MoSeTe in P6₃mc, #186, ε_biax = -0.8% in the (0001) plane by PBEsol0 => theoretical VBM–CBM gap 1.68 eV
ordered Si₀.₅Ge₀.₅ in P-6m2, #187, +1.6% (0001) biaxial strain, out-of-plane dimension fixed by GW (G0W0 from PBE) => theoretical VBM–CBM gap 0.81 eV; vs measured: Si0.5Ge0.5 (alloy, amorphous): optical gap = 1.45 eV (film, hydrogenated a-Si,Ge:H, about 50 at.% Ge, glow discharge, Tauc plot)
ordered MoS₁.₅Se₀.₅ in P3m1, #156, -0.5% [11-20] uniaxial strain by HSE06@PBE => theoretical VBM–CBM gap 1.17 eV; vs measured: MoS1.5Se0.5 (alloy, P63/mmc): optical gap = 1.79 eV (1 layer, photoluminescence)
HfSnSe₄, nanosheet, +0.5% in-plane biaxial strain by GGA-PBEsol => theoretical VBM–CBM gap 0.00 eV
Pb₂BiNbO₆ in Amm2, #38 by HSE06@PBE => theoretical VBM–CBM gap 2.55 eV
ordered Sn₀.₅Ge₀.₅Te in R-3m, #166 by HSE06@PBE => theoretical VBM–CBM gap 0.48 eV
Ir₆TiSi₂ in P-6, #174, under 9 GPa by r²SCAN => theoretical VBM–CBM gap 0.00 eV
1T-SnSe2 in P-3m1, -2.25% uniaxial strain along [0001] by GW (G0W0 from PBE) => theoretical VBM–CBM gap 0.53 eV; vs measured: unstrained SnSe2 (P-3m1): band gap = 1.02 eV
ordered WS₁.₅Se₀.₅, nanosheet, uniaxially strained in-plane by +1%, normal to a shortest lattice vector, remaining dimensions unchanged by HSE => theoretical VBM–CBM gap 2.37 eV
MgCdAl₄O₈ in F-43m, #216, +3% (001) biaxial strain, out-of-plane dimension fixed by GGA-PBE => theoretical VBM–CBM gap 3.09 eV
HfSnO₄ in Cmmm, #65, -1.2% [100] uniaxial strain by GW (G0W0 from PBEsol) => theoretical VBM–CBM gap 4.07 eV
2H-WTe₂ by GW (G0W0 from LDA) => theoretical VBM–CBM gap 1.18 eV; vs measured: WTe2 (6-layer polytype, Pmn21): band gap = 0.03 eV (film, doped, 2 layers, 10 K, ARPES)
half-Heusler LiMgP by GGA-PBEsol => theoretical VBM–CBM gap 1.40 eV; vs measured: band gap = 2.3 eV (cubic MgAgAs type (C1b, half-Heusler), powder, 300 K, UV-Vis diffuse reflectance)
BaCaZr2O6 in P4/mmm by GGA-PBE => theoretical VBM–CBM gap 3.19 eV
Ba2Rh2N3F3 in Fmm2 by DFT-LDA => theoretical VBM–CBM gap 0.00 eV
InGaP2 in Cm, at 1.5 GPa by PBE+D3 => theoretical VBM–CBM gap 1.13 eV; vs measured: InGaP2 (phase not stated): band gap = 1.83 eV (p-type layer in tandem cell)
LiZnF₃ in Cmcm, #63 by HSE06@PBE => theoretical VBM–CBM gap 6.76 eV
Mo₃Pd in Pm-3m, #221 by GGA-PBE => theoretical VBM–CBM gap 0.00 eV
ZrSn₃O₈ in I-42m, #121 by WC => theoretical VBM–CBM gap 1.83 eV
InGa₂N₃ in Cm, #8 by GGA-PBEsol => theoretical VBM–CBM gap 0.73 eV
Nb₂O₅ in Cmmm, #65 by HSE06@PBE => theoretical VBM–CBM gap 3.40 eV; vs measured: Nb2O5 (phase not stated): band gap = 3.49 eV
γ-Ca2SiO4 in Pnma, +1% biaxial strain in the (100) plane by GGA-PBEsol => theoretical VBM–CBM gap 4.20 eV
cubic CsGeI₃ by HSE06@PBE (remark: doubtful: differences from other cells or methods may come from unequal k-meshes, smearings or other settings) => theoretical VBM–CBM gap 1.09 eV; vs measured: CsGeI3 (phase not stated): band gap = 1.6 eV (298 K, direct, p-type, approximate)
MgPbC2N4 in C2/m by HSE06@PBE => theoretical VBM–CBM gap 1.60 eV